Simulation summary

r2SCAN meta-GGA gives LiSrAs (P6_3/mmc) an average volume per atom of 23.8 Å³/atom. Experimentally, LiSrAs (Pnma) has a volume of 23.13 Å³/atom (295 K, diffraction). r2SCAN+rVV10 predicts that Te2Cl (C2/m) has a crystallographic density Dx of 5.06 g/cm3, an energy above the convex hull of competing phases of 40 meV/atom and an atomisation energy per atom of 2.42 eV atom⁻¹. When Te2Cl (Pnma) is measured, the density is 5.08 g/cm³ (single crystal, X-ray). QSGW gives PdCl3 (C2/c) a computed energy band gap of 1.54 eV. HSE06 hybrid DFT predicts that beta1-K2ThF6 has a computed direct gap Eg^dir of 8.94 eV, a crystallographic density Dx of 4.84 g/cm3 and an energy above the convex hull of competing phases of -15 meV/atom. As measured, it has a density of 4910 kg/m³, or 4.91 g/cm³ (hexagonal).